First-principles data

Formula	Space group	System	Method	Remark	Result	measured
Al1 Cu1 Hf1 Ir1	F-43m	-	MACE-MPA-0 (machine-learned potential)	-	atomic volume 16 Å3/atom	-
O1 Se5 W2	I4/mmm	-	HSE	-	formation energy from the elements 0.0 eV per atom	-
Cs2 F6 Li1 W1	Fm-3m	-	PET-MAD-S 1.6 (machine-learned potential)	-	formation energy from the elements -2.6 eV per atom	-
In1 Lu1 Se2	Cm	-	GGA-PBEsol	doubtful: it relaxed to a cell whose proportions differ from the given one's by over 8%	formation energy from the elements -1.2 eV per atom	-
NaTl4Br3I2	C2/m	-	HSE	-	bulk elastic modulus 13 GPa	-
Al2 S1 Se2	Imm2	-	HLE17	-	electron effective mass 0.31 m0	-
ordered Zr0.5Ti0.5SeS2	Pm	-	r2SCAN+D3(BJ)	-	formation energy from the elements -1.3 eV per atom	-
Al1 In3 N1 P3	Cm	-	GGA-PBEsol	without LO-TO splitting	ω_max(Γ) 477 cm-1	-
Al1 B1 P2	P3m1	-1% uniaxial deformation along [11-20]	GGA-PBEsol	-	strain energy per atom 0.943 meV atom⁻¹; axial stress under uniaxial loading (tensile positive) -1.911 GPa	-
Ge2 Mg1 Si1 Y1	P3m1	-	DFT-LDA	-	atomic volume 20 Å3/atom	-
ordered Sr0.5Ca1.5Mg3Ga	R3m	-	GGA-PBEsol	without LO-TO splitting	ω_max(Γ) 303 cm-1	-
Ni1 Sb1 Te1	P3m1	-	BEEF-vdW	-	atomic volume 24 Å3/atom	-
C3 S1 Se2 Y6	C2/m	P = 4.5 GPa	HSE	without LO-TO splitting	ω_max(Γ) 485 cm-1	-
Ta2VMoC4	R3m	-	r2SCAN+SOC	-	density of states within about 0.2 eV of the Fermi energy 0.400 states/eV per atom	-
Al1 Cu4 Sn1	F-43m	-	DFT-LDA	doubtful	density of states within about 0.2 eV of the Fermi energy 0.254 states/eV per atom	-
chalcopyrite MgSiP2	-	P = 0.5 GPa	MN15	-	calculated Eg^dir 3.160 eV	MgSiP2 (I-42d) at ambient pressure: band gap 2.2 eV
Cu7 Ti1	Fm-3m	in the TiIr7 lattice	WC	-	density of states within about 0.2 eV of the Fermi energy 0.805 states/eV per atom; spin polarization near EF 57.00 %	-
Ir4 Sc3 Ti1	P4/mmm	-	HSE	-	density of states within about 0.2 eV of the Fermi energy 0.286 states/eV per atom	-
ordered CdAl0.75Ga0.25AsO	P1	-	r²SCAN	-	electron effective mass 0.12 m0	-
LaPdZnGe2	I-4m2	-	PET-MAD-S 1.6 (machine-learned potential)	-	second-order elastic constant C44 36.46 GPa; Poisson's ratio (Voigt–Reuss–Hill average) 0.307; longitudinal wave speed cL in a polycrystal 4.170 km s⁻¹; vt (polycrystal) 2.201 km s⁻¹; Debye temperature from elastic constants 273.8 K	-
SrLa2Hg3	P4/mmm	+3% shear strain between [100] and [001]	HSE	-	density of states within about 0.2 eV of the Fermi energy 0.766 states/eV per atom; strain energy per atom 1.724 meV atom⁻¹; shear stress τ 0.658 GPa	-
Au1 F1 O2 Sr2	R-3m	-	GGA-PBEsol	-	atomic volume 19 Å3/atom	-
Ba1 F5 Sc1	P4/mmm	-	PET-MAD-S 1.6 (machine-learned potential)	without LO-TO splitting	ω_max(Γ) 476 cm-1	-
BeZn3S4	I-42m	-	PET-OMAD-S (machine-learned potential)	without LO-TO splitting	ω_max(Γ) 532 cm-1	-
ordered LaW2Si1.5Ge0.5C	I4mm	-	GGA-PBEsol	-	bulk elastic modulus 189 GPa	-
ordered Ga0.75Al0.25N	I-42m	biaxially strained by -1.2% in the (001) plane	GGA-PBEsol	-	strain energy per atom 2.775 meV atom⁻¹; half-trace of the in-plane stress tensor (compression negative) -3.292 GPa	-
Al1 B3 N4	P-4m2	-	mBEEF	-	atomic volume 7 Å3/atom	-
Ba4 O1 Sb2	I4mm	in the Sr4Sb2O lattice	WC	-	calculated VBM–CBM gap 0.2 eV	-
Cu2 In1 Mg3	P4/mmm	-	r²SCAN	-	lowest zone-centre optic mode frequency (negative when imaginary) 60.29 cm-1	-
Ga1 Te1	Cm	-	rVV10	-	frequency of the highest optical mode at Γ in the computed cell 263.6 cm-1	-
AgIn2AsTe2	I-4m2	-	PET-MAD-S 1.6 (machine-learned potential)	-	bulk elastic modulus 46 GPa	-
Ag2 As1 O8 P1 Sr2	Amm2	-	MACE-MPA-0 (machine-learned potential)	-	atomic volume 15 Å3/atom	-